Calculated properties

Co4Ni (space group Immm), -1.2% biaxial strain in the (100) plane | MS0 | net magnetic moment μ 1.55 μB/atom
Ag2CdHfS2Te2 (space group Fmm2) | optB88-vdW | calculated energy gap 0.55 eV
BaAgAl (space group P4/nmm), on the lattice of BaAgSn | PBEsol+D3(BJ) | calculated energy gap 0.00 eV
Zr3VP4 (space group P3m1) | HSE06 | bulk modulus B 152 GPa
B2 NiMn, +0.8% [110] uniaxial strain | LDA | average volume per atom 11.4 Å³ per atom; vs experiment: unstrained NiMn (Pm-3m): volume = 13.23 Å³/atom (diffraction)
RbLiS (space group P-6m2) | HSE06 (remark: doubtful: it includes the strain energy of another functional's geometry) | formation energy per atom -1.22 eV/atom
YPt3P (space group P4mm) | PBEsol | average volume per atom 17.0 Å³ per atom
ScIrRhSi2 (space group I-4m2) | r²SCAN | average volume per atom 15.5 Å³ per atom
WMo2Ta (space group P4/mmm), keeping the WMo2Cr lattice | HSE06 | calculated energy gap 0.00 eV
B11 TiAu (space group P4/nmm) | LDA | calculated energy gap 0.00 eV
NaLiSO4 (space group I-4), on the lattice of NaLiSeO4 | r²SCAN | wavenumber of the lowest-lying optical phonon at the Brillouin zone centre (negative if imaginary) 113.3 1/cm
Hf2IrCu (space group Fm-3m) | sX-LDA | density of electronic states g(E) within roughly 0.2 eV on either side of the Fermi level 0.588 states/eV per atom | Fermi-surface average of v_F 4.351 10⁵ m/s